DFT results

Task: estimate the HISS result for neutral v_S (6-fold site) in a sheet of CaBi2S4 (28 atoms/cell).
Answer: calculated widest gap near the Fermi level 1.087 eV and calculated gap between filled and empty levels 0.332 eV

Measurements on undoped MgSe (zinc blende, F-43m) find a band gap of 4.05 eV (300 K).
Task: estimate the HSE06 result for Si_Se in rock-salt magnesium selenide in Fm-3m, No. 225 (1 out of 27) (remark: doubtful).
Answer: calculated widest gap near the Fermi level 0.478 eV and calculated gap between filled and empty levels 0.478 eV

Q: What does r2SCAN0 give for BaSiSe3 in C2/m, No. 12?
A: The calculated widest gap near the Fermi level is 4.037 eV and the calculated gap between filled and empty levels is 4.037 eV.

Q: What does r2SCAN+rVV10 give for a two-dimensional (2D) nanosheet of ordered In0.5Ga0.5S0.5Te0.5?
A: The calculated widest gap near the Fermi level is 0.403 eV and the calculated gap between filled and empty levels is 0.403 eV.

Q: What does PBEsol give for S_Te in Na3TeF in Pm-3m, No. 221 (1 out of 8)?
A: The calculated widest gap near the Fermi level is 2.109 eV and the calculated gap between filled and empty levels is 2.109 eV.

Q: What does LDA give for neutral v_Ga (next to 2 P and 2 Sb) in Ga3Al4P3Sb4 in Cm, No. 8 (42 atoms/cell)?
A: The calculated widest gap near the Fermi level is 0.525 eV and the calculated gap between filled and empty levels is 0.000 eV.

Measurements on undoped ZnSe0.5Te0.5 (alloy, F-43m) find a band gap of 2.3 eV.
Q: What does HSE06 give for neutral v_Se (site 1 of 3) in ordered ZnSe0.5Te0.5 in Cm, No. 8 (36 atoms/cell)?
A: The calculated widest gap near the Fermi level is 1.826 eV and the calculated gap between filled and empty levels is 1.826 eV.

In the lab, undoped CdZnSe2 (alloy, F-43m) shows a band gap of 2.1 eV (experimental value quoted from Adachi's 2009 compilation).
Task: estimate the TASK result for a neutral Se vacancy (next to 3 Cd and 1 Zn) in CdZnSe2 in Pmn21 (32-atom cell).
Answer: calculated widest gap near the Fermi level 2.726 eV and calculated gap between filled and empty levels 2.726 eV